AlN in Fm-3m, +0.8% biaxial strain in the (111) plane | PBE+D4 (remark: without LO-TO splitting) | highest zone-center phonon 462 cm-1 [observed: AlN (F-43m): highest zone-centre phonon = 646 cm⁻¹ (film, infrared spectroscopic ellipsometry)]
TiWO5 in I4mm | PBEsol | volume 17 Å³/atom
MgCuS2 in C2/m, No. 12 | WC | formation energy -0.8 eV/atom
TaOTe in Cmmm | MACE-MPA-0 (machine-learned potential) (remark: without LO-TO splitting) | highest zone-center phonon 544 cm-1
TiSi2O6 in C2 | LAK (remark: doubtful) | electron effective mass 7.70 m_e
PbGeSe3 in R3m, on the lattice of PbSiSe3 | PBE | calculated band gap 0.0 eV
Al3Pd4Ge in R3, No. 146 | WC (remark: doubtful: it includes the strain energy of another functional's geometry) | formation energy -0.8 eV/atom
rhombohedral YOF | PBEsol | electron effective mass 1.32 m_e
YScAlN3 in P3m1 | PBEsol (remark: doubtful: the gap is so narrow that the bands may be inverted) | electron effective mass 0.27 m_e
Tl2Ba2CuO6 in I4/mmm, +2.25% biaxial strain in the (100) plane | PBE | lattice constant c 24.38 Å | density 7.471 g/cm³ | mean distance to the nearest neighbour 2.145 Å | shortest distance from Cu to its first shell of neighbours 1.924 Å | longest distance from Cu to its first shell of neighbours 1.997 Å [observed: unstrained Tl2Ba2CuO6 (I4/mmm): density = 8.06 g/cm³; unstrained Tl2Ba2CuO6 (Tl-2201, tetragonal, I4/mmm): a = 3.87, c = 23.28 Å (X-ray diffraction)]
3R-WS2, shear strain of +2.4% between the [1-100] and [0001] directions | LDA | energy relative to the unstrained cell 0.841 meV/atom | shear stress 0.673 GPa
Cu | r²SCAN | elastic constant C44 91.97 GPa | Poisson's ratio (Hill average) 0.343 | longitudinal speed of sound in a polycrystal 5.107 km/s | transverse speed of sound in a polycrystal 2.497 km/s | elastic Debye temperature 370.3 K [observed: C44 = 75.4 GPa (single crystal, 298 K, adiabatic), Poisson's ratio = 0.34 (polycrystal, 295 K), longitudinal speed of sound = 5.01 km/s (298 K), transverse speed of sound = 2260 m/s (mean value), Debye temperature = 343 K (low-temperature value)]